First-principles data

* InGaAs2 (P3m1), on the lattice of InGaSb2: PET-OMat-S (machine-learned potential) (remark: without LO-TO splitting) top zone-centre optical mode 168 cm⁻¹
* Si2GeSn (P3m1, No. 156), [11-20] axis strained uniaxially by -1.5%: PET-OMat-S (machine-learned potential) volume per atom 24.6 Å³/atom
* MoRu11 (Pmm2, No. 25), [100] axis strained uniaxially by +2%: MS2 mean density of states in a window of roughly ±0.4 eV centred on EF 0.799 states/eV per atom, strain energy 8.061 meV atom⁻¹, uniaxial stress (+ tensile, − compressive) 9.322 GPa
* Ti6CN5 (P2/m, No. 10), +3.38% [010]/[100] shear strain: GGA-PBE calculated Eg 0.00 eV
* Au (Fm-3m): LDA K0 198 GPa; vs observed: bulk modulus 180 GPa (fcc)
* ZrSi (Cmmm, No. 65): GGA-PBE volume per atom 18.2 Å³/atom; vs observed: ZrSi (Cmcm): volume 17.49 Å³/atom (diffraction)
* Zn5Cd5S2Te8 (Cm, No. 8), -1% biaxial strain parallel to (100): GGA-PBEsol longest Cd–X distance (X = first-shell neighbor) 2.789 angstrom, out-of-plane strain ε⊥ for the (100) orientation 0.745 %
* λ-MnO2: revTPSS (remark: not the ground state) magnetic moment 1.00 Bohr magnetons per atom
* GaCuBS4 (I-4, No. 82): PBEsol+D3 (remark: doubtful: it includes the strain energy of another functional's geometry) formation enthalpy -0.52 eV/atom
* K2GeBr6 (P21/c): LAK (remark: doubtful: it includes the strain energy of another functional's geometry) formation enthalpy -1.36 eV/atom
* SnCdO3 (C2/m, No. 12), -2.4% biaxial strain parallel to (100): GGA-PBEsol calculated Eg 0.62 eV; vs observed: unstrained SnCdO3 (Pnma): optical gap 3.0 eV (at an unstated temperature)
* β-Si3N4, -0.8% biaxial strain parallel to (0001): RPBE (remark: doubtful: it includes the strain energy of another functional's geometry) strain energy 7.694 meV atom⁻¹
* Al2IrMn (P4/mmm, No. 123), same cell size and shape as MnNiAl2: rVV10 mean density of states in a window of roughly ±0.2 eV centred on EF 0.508 states/eV per atom, average Fermi velocity 4.577 10⁵ m/s, near-EF spin polarization -65.34 %, maximum atom-resolved spin moment 1.434 μB
* Ni9Fe2Mn (P4/mmm, No. 123): MEAM (force field) elastic constant C44 103.8 GPa
* Ni3PtGeSi3 (Pm, No. 6), [100] axis strained uniaxially by -1.5%: SevenNet-l3i5 (machine-learned potential) volume per atom 13.3 Å³/atom
* GaSc3N4 (I4/mmm, No. 139): PET-MAD-S 1.6 (machine-learned potential) volume per atom 10.9 Å³/atom
* FeCrSb8 (C2/c, No. 15): GGA-PBE volume per atom 27.1 Å³/atom
* InPt2YP (P4/nmm, No. 129), under 10 GPa: GGA-PBEsol mean density of states in a window of roughly ±0.2 eV centred on EF 0.556 states/eV per atom
* HgAgAsS3 (Cc, No. 9), +0.5% biaxial strain parallel to (001): PBE+D3(BJ) (remark: doubtful) orientationally averaged effective hole mass (harmonic average) 1.163 m_e
* gray selenium (Se), +2.4% biaxial strain parallel to (0001): PBEsol+D3(BJ) orientationally averaged effective hole mass (harmonic average) 0.265 m_e; vs observed: unstrained Se (trigonal, P3121): hole mass 1.4 m_e (density-of-states)
* ZrSiC2 (P6_3mc, No. 186): PET-MAD-S 1.6 (machine-learned potential) K0 157 GPa
* VSn2S6 (P-3m1), +3% uniaxial strain along [0001], other dimensions held: LDA mean density of states in a window of roughly ±0.2 eV centred on EF 0.299 states/eV per atom, near-EF spin polarization 89.87 %, maximum atom-resolved spin moment 1.060 μB
* CaPbZr2O6 (P4/mmm): HSE06@PBE calculated min. direct gap 4.177 eV
* Zr2PtCu (P4/mmm): EAM (force field) K0 131 GPa